Calculated properties

Within GGA-PBEsol, BeHg4Se5 (I-4) (-2% biaxial strain in the (001) plane) is found to have a V/N of 25 Å³ per atom.
Within rSCAN, TaCu<sub>3</sub> (No. 225) is found to have a V/N of 13 Å³ per atom.
Within GGA-PBEsol, CaBe5P4 (P-3m1) is found to have a V/N of 14 Å³ per atom.
Within r²SCAN, HfTa<sub>2</sub> (No. 191) is found to have a V/N of 20 Å³ per atom.
Within GGA-PBEsol, Li<sub>2</sub>HgSiSe<sub>2</sub>Te<sub>2</sub> (No. 42) is found to have a V/N of 26 Å³ per atom.
La<sub>4</sub>Fe<sub>2</sub>Zn<sub>2</sub>BC (No. 139) was studied in r²SCAN (remark: doubtful), where its V/N equals 23 Å³ per atom.
AgPS<sub>3</sub> (No. 71) was studied in vdW-DF3-opt2, where its V/N equals 23 Å³ per atom. Experiment gives AgPS3 (C2/m) a volume of 21.13 Å³/atom (diffraction).
Within r²SCAN, Sr<sub>2</sub>IrCd (No. 8) is found to have a V/N of 36 Å³ per atom.
Within HSE12, Pd<sub>2</sub>CuIn (No. 139) is found to have a V/N of 15 Å³ per atom.
HgMn<sub>3</sub>S<sub>2</sub>Te<sub>2</sub> (No. 160) was studied in GGA-PBEsol (remark: not the ground state), where its V/N equals 26 Å³ per atom.
ordered InSe<sub>2.5</sub>S<sub>0.5</sub> (No. 1) (uniaxial strain ∥ [001]: +1%) was studied in HSE06+D3(BJ), where its V/N equals 27 Å³ per atom.
Within HSE12s, CaZrBi<sub>2</sub> (No. 166) (uniaxial strain ∥ [1-100]: +2.4%) is found to have a V/N of 30 Å³ per atom.